Computed values

Crystal; Space group; System; measured; Theory; Remark; Result
As2Ga3InP2; P-4m2; substitutional N impurity at the P site (NP), 1 in 8; -; HSE06 hybrid DFT; -; "calculated width of the largest electronic gap close to EF 0.863 eV; calculated energy separation between the highest filled and lowest empty states 0.863 eV"
Ag2HgSe4Sn; Pmn2_1; substitutional Pb impurity at the Sn site (PbSn), 1 in 4; -; HISS+SOC; -; "calculated width of the largest electronic gap close to EF 0.661 eV; calculated energy separation between the highest filled and lowest empty states 0.661 eV"
In5GaTeSe5; -; neutral Te-on-Se antisite (site 2 of 5) in a sheet, 36-atom cell; -; HSE12; -; "calculated width of the largest electronic gap close to EF 2.579 eV; calculated energy separation between the highest filled and lowest empty states 2.579 eV"
BMg3N3; P4/mmm; substitutional Ge impurity at the B site (GeB), 1 in 8; -; TASK; -; "calculated width of the largest electronic gap close to EF 1.077 eV; calculated energy separation between the highest filled and lowest empty states 0.000 eV"
BBaNaO3; C2/m; neutral vacant Na site (VNa) (site 2 of 2), 48-atom cell; -; HSE06 hybrid DFT; doubtful: the run may have ended in a false, metastable or unconverged electronic or spin state; "calculated width of the largest electronic gap close to EF 5.520 eV; calculated energy separation between the highest filled and lowest empty states 0.000 eV"
GeLa2MgO6; R-3; substitutional Li impurity at the Ge site (LiGe), 1 in 4; -; DFT-LDA; -; "calculated width of the largest electronic gap close to EF 4.041 eV; calculated energy separation between the highest filled and lowest empty states 0.000 eV"
Pb2Bi2S3Po2; P-3m1; P substituting for Po, 1 in 8; -; r²SCAN+rVV10; -; "calculated width of the largest electronic gap close to EF 0.486 eV; calculated energy separation between the highest filled and lowest empty states 0.000 eV"
Al13Ge2P10Sb5; C2; far pair; -; r²SCAN+rVV10; -; "calculated width of the largest electronic gap close to EF 0.382 eV; calculated energy separation between the highest filled and lowest empty states 0.341 eV"
HfS2; Fd-3m; neutral interstitial O atom (O_i), 24-atom cell; HfS2 (P-3m1): band gap 2.06 eV (an indirect gap, at 20 K, by optical transmittance and thermoreflectance, on a single crystal); r2SCAN meta-GGA; -; "calculated width of the largest electronic gap close to EF 1.188 eV; calculated energy separation between the highest filled and lowest empty states 1.188 eV"
CuHfInSe4; Imma; substitutional Mn impurity at the Cu site (MnCu), 1 in 4; -; PBEsol0; doubtful: the moment doesn't fit the electron count, so bands are partly filled on this k-mesh; "calculated width of the largest electronic gap close to EF 0.953 eV; calculated energy separation between the highest filled and lowest empty states 0.000 eV; net spin magnetization integrated over the cell 4.5 μ_B; maximum local spin moment 4.447 μ_B"
CuInW2O8; P2; neutral W vacancy (site 2 of 2), 24-atom cell; -; r²SCAN+rVV10; -; "calculated width of the largest electronic gap close to EF 1.646 eV; calculated energy separation between the highest filled and lowest empty states 0.275 eV"
Al2TaNbO8; Cm; Si substituting for Al (site 1 of 2), 1 in 8; -; HSE06 hybrid DFT; doubtful: the cells may be in different spin or electronic states, so their differences needn't come from the stated change; "calculated width of the largest electronic gap close to EF 4.327 eV; net spin magnetization integrated over the cell 0.000 μ_B; maximum local spin moment 0.220 μ_B"
Ag2BaF2SrTe2; P4mm; substitutional S impurity at the F site (SF), 1 in 8; -; r2SCAN meta-GGA; -; "calculated width of the largest electronic gap close to EF 1.835 eV; calculated energy separation between the highest filled and lowest empty states 0.000 eV"
GaIn3Se3Te; Pmn2_1; -; -; GW (G0W0 from r²SCAN); -; "calculated width of the largest electronic gap close to EF 1.236 eV; calculated energy separation between the highest filled and lowest empty states 1.236 eV"
Cd4Sn5GeO16; P-1; -; -; r2SCAN meta-GGA; -; "calculated width of the largest electronic gap close to EF 1.536 eV; calculated energy separation between the highest filled and lowest empty states 1.536 eV"
Cl2CsF2K; I4mm; substitutional Ba impurity at the Cs site (BaCs), 1 in 5; -; HSE06 hybrid DFT; -; "calculated width of the largest electronic gap close to EF 2.473 eV; calculated energy separation between the highest filled and lowest empty states 2.473 eV; net spin magnetization integrated over the cell 1 μ_B; maximum local spin moment 0.458 μ_B"
Pb2SeSnTe2; P1; -; -; HSE06 hybrid DFT; -; "calculated width of the largest electronic gap close to EF 0.576 eV; calculated energy separation between the highest filled and lowest empty states 0.576 eV"
RuCd2C6N6; P-31m; P substituting for N, 1 in 18; -; GW (G0W0 from r²SCAN); -; "calculated width of the largest electronic gap close to EF 3.804 eV; calculated energy separation between the highest filled and lowest empty states 3.804 eV"
RbTlI2; R3m; Pb substituting for Tl, 1 in 7; -; r2SCAN meta-GGA; -; "calculated width of the largest electronic gap close to EF 2.455 eV; calculated energy separation between the highest filled and lowest empty states 0.589 eV"
tetragonal perovskite KNbO3; -; substitutional Eu impurity at the K site (EuK), 25% Eu; -; DD-RSH-CAM; doubtful; "calculated width of the largest electronic gap close to EF 2.042 eV; calculated energy separation between the highest filled and lowest empty states 0.000 eV; net spin magnetization integrated over the cell 6.75 μ_B; maximum local spin moment 6.795 μ_B"
baddeleyite (O2Zr); -; substitutional Ru impurity at the Zr site (RuZr), 25% Ru; undoped O2Zr (P21/c): band gap 5.5 eV; rev-vdW-DF2; doubtful; calculated width of the largest electronic gap close to EF 0.809 eV
PbTi3O7; P21/m; Au substituting for Pb, 1 in 4; -; HSE12s; doubtful; calculated width of the largest electronic gap close to EF 2.067 eV
brownmillerite Al2Ca2O5; -; substitutional Ta impurity at the Ca site (TaCa), 1 in 8; -; DD-RSH-CAM; doubtful; calculated width of the largest electronic gap close to EF 3.606 eV
Ba4Hf3O10; I4/mmm; Sr substituting for Ba (9-fold site), 1 in 8; -; r²SCANh; -; "calculated width of the largest electronic gap close to EF 5.020 eV; calculated energy separation between the highest filled and lowest empty states 5.020 eV"